| compound | symmetry | system | theory | result | measured |
|---|---|---|---|---|---|
| LaMnSiN | P4/nmm, tetragonal | spins antiparallel between neighbouring (110) planes | DFT-r2SCAN | DOS within ~0.4 eV of E_F 0.324 states/eV per atom; largest atomic spin magnetic moment 2.733 Bohr magnetons; energy relative to the FM-initialized state -56.48 meV per Mn atom | - |
| SnGeC4 | P-3m1, trigonal | - | DFT-HSE06 | DOS within ~0.4 eV of E_F 0.112 states/eV per atom | - |
| In2SbAs | P-6m2 | at 3 GPa | DFT-r2SCAN | DOS within ~0.4 eV of E_F 0.393 states/eV per atom | - |
| Ru4CuRh3Co6 | Pm | - | DFT-PBEsol | DOS within ~0.4 eV of E_F 1.263 states/eV per atom; spin polarization around the Fermi energy -24.78 %; largest atomic spin magnetic moment 1.836 Bohr magnetons | - |
| Nb3VPt8 | Immm, orthorhombic | - | AM05 | DOS within ~0.4 eV of E_F 0.585 states/eV per atom | - |
| CuFeO2 | C2/m | +2.4% biaxial strain in the (001) plane, other dimensions held | DFT-PBEsol | DOS within ~0.4 eV of E_F 0.620 states/eV per atom; largest atomic spin magnetic moment 3.648 Bohr magnetons; average of the two in-plane principal stresses (tension taken as positive) 4.858 GPa | unstrained CuFeO2 (C2/m): ordered moment = 4.17 μB (for Fe, 4 K, neutron powder diffraction) |
| Ti3IrNi3Si5 | R3m | -1% biaxial strain in the (0001) plane | DFT-PBEsol | DOS within ~0.4 eV of E_F 0.482 states/eV per atom; energy relative to the unstrained structure 2.627 meV atom⁻¹; average of the two in-plane principal stresses (tension taken as positive) -2.703 GPa | - |
| TiCo6Ge6 | P6/mmm, hexagonal | -2.25% axial strain in the [0001] direction | TPSS | DOS within ~0.4 eV of E_F 0.682 states/eV per atom | - |
| Ca7Bi3O2 | I4/mmm, tetragonal | ε_biax = +0.8% in the (001) plane | DFT-HSE06 | DOS within ~0.4 eV of E_F 0.340 states/eV per atom; energy relative to the unstrained structure 0.838 meV atom⁻¹; average of the two in-plane principal stresses (tension taken as positive) 0.618 GPa | - |
| NbSnSi6C4Ge4 | Amm2, orthorhombic | - | optB86b-vdW | DOS within ~0.4 eV of E_F 0.363 states/eV per atom | - |
| TaNbAu8Ag2 | P4/mmm, tetragonal | -1.5% axial strain in the [001] direction | rMS-RPBEl | DOS within ~0.4 eV of E_F 0.468 states/eV per atom | - |
| Ba2SrY3Ag3Sn3 | Imm2 | +2% biaxial strain in the (100) plane | optPBE-vdW | DOS within ~0.4 eV of E_F 0.591 states/eV per atom | - |